First-principles data

Task: estimate the DFT (PBE) result for Ti2PdNiSi4 [Pm, #6].
Answer: density of states within about 0.2 eV of the Fermi level 0.443 states/eV per atom

Q: What does SevenNet-l3i5+D3(BJ) (machine-learned potential) give for AlSb?
A: The volume is 29 Å³ per atom.
As measured, it has a volume of 28.86 Å³/atom (diffraction).